Calculated properties

1. MgPd₃Cu₂(101̄0) slab in P3̄m1, 14.7 Å film: HSE calculated energy gap 0.00 eV
2. Ge₃S₂Se in P2₁/m, Cl atom occupying a S lattice site (site 2 of 2), 1 in 8: MS0 (remark: doubtful: it includes the strain energy of another functional's geometry) energy of substitution 0.30 eV
3. NaMg₂AlSe₄(100) slab in I4̄2m, 15.7 Å film: PET-MAD-S 1.6 (machine-learned potential) specific surface energy 0.68 J/m2
4. InGa2AlO6 in C2/c, (010) surface, 9.0 Å film: vdW-DF2 IP 7.06 eV
5. Ba₄Zn₂BiSb₃ in Cm: r²SCAN formation energy -0.98 eV atom⁻¹
6. RaAs₂O₆ in P3̄1m, neutral As vacancy, 27-atom cell: optB88-vdW net μ_spin per cell 5 Bohr magnetons, max. atomic spin moment ms 0.581 Bohr magnetons
7. Pt₄NiAu(101) slab in P4/mmm, 10.7 Å film: r²SCAN work function φ 5.09 eV
8. Ta₄Mo₃ in I4/mmm, neutral Mo vacancy (site 2 of 2), 35-atom cell, Mo-rich: r²SCAN formation energy E_f 3.28 eV
9. SrNbNO₂ in I4cm: r²SCAN volume 13.4 Å³/atom
10. Ti₁₃Ni₂(110) slab in P1̄, 8.3 Å film: vdW-DF2 mean density of states in a window of roughly ±0.2 eV centred on EF 1.461 states/eV per atom
11. CaAl₂B₂O₇ in R3̄c: DD-PBE0 calculated energy gap 8.76 eV
12. KLiZnTe₂(100) slab in C2/m, 12.0 Å film: HSE CBM depth below vacuum 2.27 eV
13. Sr2NiAuN in P4/mmm, neutral N vacancy, 30-atom cell: HSE mean density of states in a window of roughly ±0.4 eV centred on EF 0.395 states/eV per atom
14. Ba₂Nb₂O₇ in Cmc2₁, Hf atom occupying a Nb lattice site (6-fold site), 1 in 8: HISS (remark: doubtful) calculated widest DOS gap near the Fermi level EF 2.658 eV
15. Sc2GaAl3N6 in P4mm, Pb substituting for Al (site 3 of 3), 1 in 12: r²SCAN energy of substitution 6.76 eV
16. TiW2Mn in F-43m, (110) surface, 10.8 Å film: optB86b-vdW mean density of states in a window of roughly ±0.2 eV centred on EF 0.936 states/eV per atom, degree of spin polarisation around EF 2.23 %, max. atomic spin moment ms 2.037 Bohr magnetons
17. NbSiSb in P4/nmm: r²SCAN mean density of states in a window of roughly ±0.2 eV centred on EF 0.157 states/eV per atom
18. CsMgTlTe₂(010) slab in C2/m, 9.4 Å film: optPBE-vdW CBM depth below vacuum 2.61 eV
19. BiSeI in Pnma, Te atom occupying an I lattice site, 1 in 8: r²SCAN calculated widest DOS gap near the Fermi level EF 0.913 eV, calculated HOMO-LUMO energy gap ΔEHL 0.592 eV [experiment: undoped BiSeI (Pnma): band gap 1.31 eV (single crystal, optical measurement)]
20. UFe4Sn2 in P42/mnm, (100) surface, 3.5 Å film: PET-OMat-S (machine-learned potential) specific surface energy 1.10 J/m2
21. Ga₆PSb₅ in Pmm2, neutral native Sb interstitial, 24-atom cell, from the pure elements: r²SCAN (remark: doubtful) formation energy E_f 3.58 eV
22. Sc4Sb2AsTe in P2/m, Ge substituting for As, 1 in 4: GGA-PBEsol energy of substitution 1.08 eV
23. YbRu2Si2 in I4/mmm, neutral Yb vacancy, 25-atom cell, from the pure elements: HSE (remark: doubtful: it includes the strain energy of another functional's geometry) formation energy E_f 4.15 eV
24. In₂Ga₄Te₃Se₃ in Cm: rev-vdW-DF2 harmonic mean of the directional hole effective masses 0.267 m₀